When orthorhombic ZnGeN2 in Pna21 is calculated with GW (G₀W₀@r²SCAN), the calculated least direct gap is 3.45 eV, the quasiparticle weight at valence top is 0.78, the quasiparticle weight at conduction bottom is 0.82, the calculated band gap with spin-orbit coupling is 3.45 eV and the calculated least direct gap with spin-orbit coupling is 3.45 eV. Measurements on it find a band gap of 3.2 eV (powder, diffuse reflectance at room temperature) and a band gap of 3.42 eV (powder). We ran hybrid DFT (HSE06) on LuAlO3 in P63/mmc and found that its calculated least direct gap is 5.68 eV and its calculated band gap with spin-orbit coupling is 5.23 eV. We ran hybrid DFT (HSE06) on CsCaRhF6 in No. 74 and found that its calculated least direct gap is 3.41 eV and its calculated band gap with spin-orbit coupling is 3.32 eV. We ran hybrid DFT (HSE06) on bismuth telluride in No. 164 and found that its calculated least direct gap is 1.02 eV, its calculated band gap with spin-orbit coupling is 0.12 eV and its calculated least direct gap with spin-orbit coupling is 0.13 eV. Experiment gives Bi2Te3 (R-3m) a smallest direct gap of 0.18 eV. Experiment gives Bi2Te3 (rhombohedral tetradymite, R-3m) a band gap of 0.15 eV (spectroscopy). When AlTi3S6 in No. 2 is calculated with hybrid DFT (HSE06), the calculated least direct gap is 0.84 eV. When magnesium arsenide in No. 167 is calculated with hybrid DFT (HSE06), the calculated least direct gap is 1.52 eV and the calculated band gap with spin-orbit coupling is 1.49 eV. When Mg3As2 (cubic, Ia-3) is measured, the band gap is 2.6 eV. We ran hybrid DFT (HSE06) on dry ice (carbon dioxide) and found that its calculated least direct gap is 8.73 eV and its calculated band gap with spin-orbit coupling is 8.73 eV. We ran hybrid DFT (HSE06) on C5H5ON3 in No. 2 and found that its calculated least direct gap is 3.86 eV and its calculated band gap with spin-orbit coupling is 3.71 eV. We ran hybrid DFT (HSE06) on KBeInF4 in No. 11 and found that its calculated least direct gap is 1.75 eV and its calculated band gap with spin-orbit coupling is 1.73 eV. When LaAg3Cl6 in No. 148 is calculated with hybrid DFT (HSE06), the calculated least direct gap is 4.61 eV and the calculated band gap with spin-orbit coupling is 4.51 eV. We ran hybrid DFT (HSE06) on ZnAl2TeSe3 in No. 1 and found that its calculated least direct gap is 2.84 eV, its calculated band gap with spin-orbit coupling is 2.71 eV and its calculated least direct gap with spin-orbit coupling is 2.71 eV. When Bi2MgTe4 in No. 166 is calculated with hybrid DFT (HSE06), the calculated least direct gap is 1.31 eV, the calculated band gap with spin-orbit coupling is 0.28 eV and the calculated least direct gap with spin-orbit coupling is 0.28 eV.